{"formula": "ScAg2Ga", "sg": "P63/mmc", "xc": "DFT (r2SCAN)", "optical dielectric constant (real part, 633 nm)": 3.5, "absorptive part ε2 of the complex permittivity for 633 nm light": 19}
{"formula": "Y2CoRhZn", "sg": "Imm2", "xc": "DFT (r2SCAN)", "n(Zn 3d) per atom summed over filled states": 9.9, "normalized first moment of the occupied Zn 3d projected density of states about EF [eV]": -7.19}
{"formula": "LaNi4B4", "sg": "P42/n", "xc": "DFT (r2SCAN)", "elastic tensor component C16 [GPa]": 29.6}
{"formula": "Zn2Sn2SbAs3", "sg": "C2", "xc": "r2SCAN+rVV10", "rate of change of the band gap with pressure [meV/GPa]": 70.2, "calculated band gap volume deformation potential [eV]": -4.25, "calculated volume deformation potential of the minimum direct band gap [eV]": -4.25, "bulk modulus of elasticity [GPa]": 60.5}
{"formula": "MgHf2Au6", "sg": "C2/m", "xc": "DFT (r2SCAN)", "magnitude of e²qQ/h at the Hf site [MHz]": 487, "highest ν_NQR(Hf) [MHz]": 97.7}
{"formula": "TiPtIn2", "sg": "Cmcm", "xc": "DFT (r2SCAN)", "DOS at EF with SOC [per eV per atom]": 0.33}
{"formula": "LaPtAg", "sg": "Pnma", "xc": "DFT (r2SCAN)", "Fermi-level DOS projected onto La 5d orbitals (per eV per La atom)": 0.67, "Fermi-level DOS projected onto La 4f orbitals (per eV per La atom)": 0.076, "Fermi-level DOS projected onto Pt 5d orbitals (per eV per Pt atom)": 0.10, "Fermi-level DOS projected onto Ag 4d orbitals (per eV per Ag atom)": 0.032}
{"formula": "NaMnCrF6", "sg": "P321", "xc": "r2SCAN+U", "average volume per atom [Å³ per atom]": 13, "lab value": "volume 12.98 Å³/atom (diffraction)"}
{"formula": "AcZrSbO6", "sg": "P-31c", "xc": "DFT (r2SCAN)", "n(Ac 6d) per atom summed over filled states": 0.9, "normalized first moment of the occupied Ac 6d projected density of states about the VBM [eV]": -2.17, "n(Ac 5f) per atom summed over filled states": 0.4, "normalized first moment of the occupied Ac 5f projected density of states about the VBM [eV]": -1.55, "n(Zr 4d) per atom summed over filled states": 1.7, "normalized first moment of the occupied Zr 4d projected density of states about the VBM [eV]": -2.57}
{"formula": "Sn3P4", "sg": "R-3m", "xc": "r2SCAN+rVV10", "DOS at EF with SOC [per eV per atom]": 0.21}
{"formula": "Dy2NiAs2", "sg": "P63/mmc", "xc": "DFT (r2SCAN)", "spectral width of the indefinite-permittivity range [eV]": 0.14, "mean imaginary part of the interband dielectric function from 800 to 2500 nm": 14}
{"formula": "BiCdVO5", "sg": "Pna21", "xc": "DFT (r2SCAN)", "n(Bi 6s) per atom summed over filled states": 1.7, "normalized first moment of the occupied Bi 6s projected density of states about the VBM [eV]": -7.88, "n(Bi 6p) per atom summed over filled states": 1.3, "normalized first moment of the occupied Bi 6p projected density of states about the VBM [eV]": -3.40, "n(Cd 4d) per atom summed over filled states": 9.9, "normalized first moment of the occupied Cd 4d projected density of states about the VBM [eV]": -6.43}